First-principles data

Ti2NbCN2 [P3m1]
functional: GGA-PBEsol
remark: doubtful
elastic constant C11: 550.6 GPa
Poisson's ratio (Hill average): 0.233
longitudinal speed of sound in a polycrystal: 9.365 km/s

CaZn₂Sb₂ [P-3m1]
functional: PET-OMat-S (machine-learned potential)
volume: 26.2 Å³ per atom
measured: volume 25.50 Å³/atom (diffraction)

VNbC [P3m1]
functional: r2SCAN meta-GGA
lowest optical phonon at the zone centre (negative if imaginary): 180.6 cm⁻¹

Si₂CSn [Fmm2]
functional: PET-OMat-S (machine-learned potential)
energy of formation: 0.39 eV per atom

Ru₂CuNi [P3m1], fixed Ru₂IrNi cell
functional: GGA-PBEsol
resistivity at 300 K: 18.3 μΩ cm

rutile ZnF2 [P42/mnm]
functional: LAK
calculated band gap: 4.28 eV
measured: band gap 7.0 eV

VZr₂CN₂ [P3m1]
functional: GGA-PBEsol
volume: 10.9 Å³ per atom

Zr₃TaC₄ [Pm-3m]
functional: r2SCAN meta-GGA
density of states within about 0.4 eV of the Fermi level: 0.191 states/eV per atom

B3 aluminum phosphide, (001)-plane biaxial strain: +1.2%
functional: GGA-PBEsol
longitudinal speed of sound in a polycrystal: 7.863 km/s
transverse speed of sound in a polycrystal: 4.437 km/s
elastic Debye temperature: 535.5 K
measured: unstrained AlP (F-43m): Debye temperature 687 K (300 K)

NbRu₂Al [P4/mmm]
functional: SevenNet-0 (machine-learned potential)
remark: without LO-TO splitting
top optical phonon: 312 cm⁻¹

NaBi [P4/mmm]
functional: GGA-PBEsol
bulk modulus: 33 GPa

C15 HfW₂
functional: GGA-PBEsol
remark: without LO-TO splitting
top optical phonon: 276 cm⁻¹

Hf₂CN [P4/mmm]
functional: GGA-PBE
volume: 12.2 Å³ per atom

rutile-type iridium oxide, (001)-plane biaxial strain: +2.4%
functional: SevenNet-l3i5 (machine-learned potential)
volume: 11.3 Å³ per atom
measured: unstrained IrO2 (P42/mnm): volume 10.68 Å³/atom (diffraction)

Al₂PAs [P3m1], (0001)-plane biaxial strain: +3.6%
functional: GGA-PBE
energy relative to the unstrained cell: 28.38 meV/atom
mean in-plane stress, positive in tension: 5.389 GPa

MgZn₃O₄ [Pm-3m]
functional: GGA-PBEsol
bulk modulus: 180 GPa